DFT results

Calculations on GaAl$_{2}$Fe$_{9}$ (P-3m1) with mBEEF yield a density of states within about 0.4 eV of the Fermi energy of 0.464 states/eV per atom, a spin polarisation in the vicinity of the Fermi level of -47.77 % and a largest atomic spin magnetic moment of 2.496 μ_B.

With HISS, we obtain for the K$_{2}$Rb$_{2}$OBr$_{2}$(100) surface (I4/mmm) (10.3 Å thick film) (remark: doubtful: it includes the strain energy of another functional's geometry) a specific surface energy of 0.2 J m⁻².

Calculations on the (001) surface of sodium hexafluoroscandate (Na$_{3}$ScF$_{6}$) (P2$_{1}$/c) (16.2 Å thick film) with HSE06 yield a theoretical minimum direct energy gap of 8.236 eV.

Calculations on the (100) surface of AgNiO2 (C2/m) (15.6 Å film) with PBEsol+DMFT yield a largest screened d-shell local moment in the paramagnetic phase of 1.156 μ_B and a maximum instantaneous local moment of a d shell of 1.465 μ_B.

Calculations on α-quartz germanium dioxide with PBEsol yield a formation energy per atom of -1.7 eV/atom. In experiments on it, the formation enthalpy is -550 kJ/mol, or -1.9 eV/atom (298 K, thermochemical tables).

Calculations on the SnGe$_{2}$(001) surface (Imma) (6.0 Å slab, dangling bonds saturated with H) with r2SCAN+rVV10 yield an E$_{vac}$ − E$_{VBM}$ of 4.6 eV.

Calculations on Ba3HfZr2P6 (C2/m) with HSE06 yield a theoretical VBM–CBM gap of 0.0 eV.

With PBEsol, we obtain for chlorine on the oxygen site (ClO) in inverse perovskite SnCa$_{3}$O (1 out of 7) a ΔE$_{sub}$ of 3.8 eV.